Calculated properties

Cs3NiO2(O2)2 (space group P-1)
functional: r²SCAN+U
enthalpy of formation: -1.11 eV/atom

Ir2Si (space group I4/mmm)
functional: r²SCAN
enthalpy of formation: -0.38 eV/atom

ScTiCu2 (space group P4/mmm)
functional: GGA-PBE
enthalpy of formation: -0.16 eV/atom

Ba2MnO2(CO3) (space group Pc)
functional: r²SCAN
enthalpy of formation: -2.38 eV/atom

YMgS2F (space group P4/nmm)
functional: r²SCAN
enthalpy of formation: -2.65 eV/atom

Ni2FeGa (space group Fm-3m)
functional: r²SCAN
enthalpy of formation: -0.23 eV/atom

Ba2MgBr6 (space group Fm-3m)
functional: GGA-PBE
enthalpy of formation: -1.89 eV/atom

Cu3SeS5 (space group Cm)
functional: r²SCAN+rVV10
enthalpy of formation: -0.17 eV/atom

Mn2CoGe2 (space group P-6m2)
functional: r²SCAN
enthalpy of formation: -0.17 eV/atom

zinc-blende BN
functional: GGA-PBE
enthalpy of formation: -1.17 eV/atom
observed: formation enthalpy = -1.383 eV/atom (powder, 298.15 K, fluorine bomb calorimetry)

MgPo (space group F-43m)
functional: r²SCAN
enthalpy of formation: -0.78 eV/atom

YFeCo4 (space group P6/mmm)
functional: r²SCAN
enthalpy of formation: -0.11 eV/atom